Calculated properties

When KWB3O8 (#1) is calculated with at 0 K, r²SCAN, the largest component of the clamped Pockels tensor is 15.45 pm/V, the max. n³r^S is 66.7 pm/V and the maximum clamped electro-optic figure of merit n³r/ε (ε along the field) is 12.01 pm/V.

When K5Te3 (I4/m) is calculated with r²SCAN+rVV10, the net magnetization is 0.0 μB per atom.

We ran HSE06 on KNa2Cu3Sb2 (#166) and found that its calculated energy band gap is 1.2 eV.

When olivine-type Mg2SnS4 is calculated with r²SCAN, the high-frequency dielectric constant ε∞ is 5.10, the lowest Γ-point optical vibrational wavenumber is 51 1/cm and the highest zone-centre phonon wavenumber with the longitudinal-optical (LO) correction is 421 1/cm.

We ran r²SCAN, from the optical spectrum on Ti2NbAu (#131) (wavelength: 633, thickness: 10) and found that its plasma frequency of the Drude term is 3.27 eV.

We ran G0W0 with spin-orbit coupling on perovskite LaZrO2N and found that its calculated energy band gap is 3.0 eV. Measurements on LaZrO2N (Pnma) find a band gap of 2.8 eV.

We ran PBEsol on Zn2Al (#194) and found that its ω_log is 15.4 meV, its London penetration depth λL in the clean limit is 29 nm, its ξ_clean is 4135 nm and its λ × mean-squared phonon energy is 175 meV².

When CsTlCl2 (#225) is calculated with r²SCAN+rVV10, the volume per atom is 31 A^3/atom.